Computed values

Task: estimate the rev-vdW-DF2 result for SnSb2Te4 (space group R-3m) (-1.5% uniaxial strain along [1-100]).
Answer: volume 32 Å^3/atom
As measured, unstrained SnSb2Te4 (R-3m) has a volume of 31.94 Å³/atom (diffraction).

Task: estimate the PET-OMat-S (machine-learned potential) result for Sc4BiSe3 (space group Pmmm, No. 47) (+2.4% [010] uniaxial strain).
Answer: volume 23 Å^3/atom

Q: What does r2SCAN+D3(BJ) give for C18H12Br4 (space group P-1, No. 2) (at 2 GPa)?
A: The volume is 11 Å^3/atom.

Task: estimate the BEEF-vdW result for chalcopyrite silver aluminum disulfide (+2% equibiaxial strain in (100)).
Answer: volume 22 Å^3/atom
In experiments on unstrained AgAlS2 (I-42d), the volume is 20.80 Å³/atom (diffraction).

Task: estimate the WC result for MgBiSeS (space group R3m, No. 160).
Answer: volume 23 Å^3/atom

Q: What does WC give for TaPt2Pd (space group Pmmn)?
A: The volume is 15 Å^3/atom.

Task: estimate the r2SCAN meta-GGA result for YbNiIn2 (space group Cmcm, No. 63) (-1% [010] uniaxial strain).
Answer: volume 21 Å^3/atom
As measured, unstrained YbNiIn2 (Cmcm) has a volume of 21.08 Å³/atom (diffraction).

Q: What does MACE-MPA-0 (machine-learned potential) give for Mn2CoAuSb2 (space group P-4m2, No. 115)?
A: The volume is 19 Å^3/atom.

Q: What does PET-OMat-S (machine-learned potential) give for GdHgGa (space group P63/mmc, No. 194) (-1% [1-100] uniaxial strain)?
A: The volume is 23 Å^3/atom.

Q: What does r2SCAN meta-GGA give for B1 strontia (+3% equibiaxial strain in (110))?
A: The volume is 18 Å^3/atom.
In experiments on unstrained SrO (Fm-3m), the volume is 14.99 Å³/atom (diffraction).

Q: What does r2SCAN meta-GGA give for Sn2Ge2SSe3 (space group I4/mmm, No. 139) (at 3 GPa)?
A: The volume is 23 Å^3/atom.

Task: estimate the HSE12 result for lanthanum pyrosilicate (space group C2/m, No. 12).
Answer: volume 15 Å^3/atom
In experiments on La2Si2O7 (P-1), the volume is 13.17 Å³/atom (diffraction).

Q: What does PET-OMAD-S (machine-learned potential) give for V2W2Mo3 (space group C2/m, No. 12) (-1.5% equibiaxial strain in (001))?
A: The volume is 15 Å^3/atom.

Q: What does HSE06 hybrid DFT give for La2NiTiO6 (space group R-3, No. 148) (remark: not the ground state)?
A: The volume is 12 Å^3/atom.

Q: What does PET-OMAD-S (machine-learned potential) give for rhombohedral elemental bismuth (space group R-3m, No. 166) (+1% equibiaxial strain in (10-10))?
A: The volume is 35 Å^3/atom.
Measurements on unstrained Bi (R-3m) find a volume of 35.39 Å³/atom (diffraction).

Task: estimate the SG4 result for cesium monouranate (space group Cmmm, No. 65).
Answer: volume 26 Å^3/atom

Task: estimate the r2SCAN meta-GGA result for Ni5MgAs (space group P4/mmm, No. 123).
Answer: volume 12 Å^3/atom

Q: What does rev-vdW-DF2 give for stannous bromide (space group P-3m1, No. 164)?
A: The volume is 34 Å^3/atom.

Task: estimate the HSE06 hybrid DFT result for Na4CdAs2 (space group R-3m, No. 166).
Answer: volume 29 Å^3/atom

Task: estimate the DFT (PBEsol) result for NbCoSn (space group P-62m, No. 189).
Answer: volume 16 Å^3/atom
In the lab, NbCoSn (F-43m) shows a volume of 17.57 Å³/atom (diffraction).

Task: estimate the MACE-MPA-0 (machine-learned potential) result for Ag5PdAl (space group P1) (at 16 GPa).
Answer: volume 15 Å^3/atom

Task: estimate the DFT (PBEsol) result for Ru9Ni (space group P-6m2, No. 187).
Answer: volume 13 Å^3/atom

Q: What does MACE-MPA-0 (machine-learned potential) give for stillwellite-type SrBPO5 (space group P3221)?
A: The volume is 12 Å^3/atom.
As measured, it has a volume of 11.75 Å³/atom (diffraction).

Task: estimate the SCAN result for ScIn3N4 (space group P-43m, No. 215).
Answer: volume 15 Å^3/atom